First-principles data

calcite-type AlBO3 [R-3c] by HSE06 -> computed electronic band gap 7.96 eV
Na3GdBr6 [R-3] by r2SCAN+rVV10 (remark: the magnetic order is undecided) -> magnetic moment 0.70 μB/atom
Sc$_2$OsTl [Fm-3m, No. 225] by r2SCAN -> density 10.52 g/cm^3, energy relative to competing phases 93 meV/atom, atomization energy per atom 4.87 eV/atom, total density of states (TDOS) at E$_F$ 0.52 per eV per atom
SbAs$_7$ [P1, No. 1] by AFQMC on cohesion (against r2SCAN+rVV10) -> auxiliary-field quantum Monte Carlo correction to the cohesive energy -0.09 eV/atom
Li$_4$GeO$_4$ [P-1, No. 2] by r2SCAN -> volume 9.8 Å³/atom; vs lab value: Li4GeO4 (Cmcm): volume 9.60 Å³/atom (diffraction)
BiAu$_3$S$_3$ [R3c, No. 161], start: r²SCAN by G0W0@r2SCAN -> smallest vertical quasi-particle gap at the G₀W₀ level with an r²SCAN reference 2.08 eV, r2SCAN-based G0W0 direct–fundamental gap difference 0.31 eV
HoOBr [P4/nmm, No. 129] by r2SCAN+rVV10 -> volume 19.8 Å³/atom
HgCdAsI$_2$ [P2$_1$/c, No. 14] by r2SCAN+rVV10 -> formation energy from the elements -0.36 eV/atom
SnSe$_2$ [R-3m, No. 166] by r2SCAN+rVV10 -> modulus of rigidity (G) 18 GPa, Young's modulus (Y) 46 GPa
Zr$_2$MoO$_4$(PO$_4$)$_2$ [Pbcn, No. 60] by r2SCAN+U -> formation energy from the elements -2.90 eV/atom
ZnCoSi2O6 [C2/c] by r2SCAN+U -> density 4.16 g/cm^3, energy relative to competing phases 12 meV/atom
Li$_2$CoO$_2$ [I-4m2, No. 119] by r2SCAN+rVV10 -> volume 9.6 Å³/atom
Na$_2$SiSe$_3$ [C2/m, No. 12] by r2SCAN -> density 3.28 g/cm^3, energy relative to competing phases 51 meV/atom, atomization energy per atom 3.37 eV/atom
Ti$_2$Cd$_3$C [P6$_3$/mmc, No. 194] by r2SCAN -> modulus of rigidity (G) 52 GPa, Young's modulus (Y) 132 GPa
Y$_2$CdSeS$_3$ [R-3m, No. 166] by r2SCAN+D4 -> density 4.25 g/cm^3, energy relative to competing phases 31 meV/atom
ordered CsHg$_{0.5}$Zn$_{0.5}$F$_3$ [P-6m2, No. 187] by r2SCAN -> ε$_{elec}$ from r2SCAN 2.63
TiOsP [P-62m, No. 189] by PBEsol -> volume 13.6 Å³/atom
MnIn$_2$SnP$_4$ [I-4, No. 82] by HSE06 -> computed minimum direct band gap 1.45 eV
Ca3NiTcO6 [R-3c] by r2SCAN -> computed electronic band gap 1.26 eV
LiLa$_4$AuO$_8$ [Cmmm, No. 65] by r2SCAN -> bulk modulus 124 GPa
alpha-Bi2O3 [P21/c] by r2SCAN -> computed minimum direct band gap 2.96 eV; vs lab value: Bi2O3 (β, tetragonal, P-421c): band gap 2.58 eV
Li$_5$Fe$_2$Si$_2$O$_9$ [P-1, No. 2] by r2SCAN+U -> maximum atomic magnetic moment μ$_{max}$ 3.64 μB, saturation magnetisation μ_0M_s 0.00 T, FM stabilisation energy against the most favourable competing order -49 meV per magnetic atom
Tc$_2$MnB$_3$ [Cmcm, No. 63] by r2SCAN -> density 8.28 g/cm^3, atomization energy per atom 6.14 eV/atom, total density of states (TDOS) at E$_F$ 0.412 per eV per atom
sulvanite-type Cu$_3$NbS$_4$ by HSE06 -> magnetic moment 0.00 μB/atom